Computed values

formula, space group, system, functional, remark, result, measured
C12H12S4, P21/c, at 2 GPa, r2SCANh, -, calculated band gap 2.00 eV, -
BaRuO4, I41/amd, on the lattice of CaRuO4, HSE06, -, net magnetic moment 0.00 μB per atom, -
SrC₂, P1̄, -, PBEsol, -, volume 18.6 Å³ per atom, SrC2 (I4/mmm): volume 19.09 Å³/atom (diffraction)
ordered Hg₀.₄Zn₀.₆Se₀.₄S₀.₂Te₀.₄, P1, "P1-ordered, unlike-pair fraction 54%", HSE06, doubtful: it includes the strain energy of another functional's geometry, energy relative to the Cm order with 46% unlike pairs 1.171 meV/atom, -
NaInGeS₄, I4̄, -, MACE-MPA-0+D3(BJ) (machine-learned potential), -, elastic constant C44 10.46 GPa; Poisson's ratio (Hill average) 0.364; longitudinal speed of sound in a polycrystal 3.262 km/s; transverse speed of sound in a polycrystal 1.508 km/s; elastic Debye temperature 171.3 K, -
MgCoPd2B, P4/mmm, -, PET-OMat-S (machine-learned potential), without LO-TO splitting, highest zone-center phonon frequency 596 cm⁻¹, -
ZrSn₂Se₃S₃, R3, -, r2SCAN+D3(BJ), -, hole mass (harmonic mean over directions) 0.454 m_e, -
Ca₃ZnTaNbO₉, P3m1, -, LDA, doubtful: it includes the strain energy of another functional's geometry, formation energy -3.11 eV per atom, -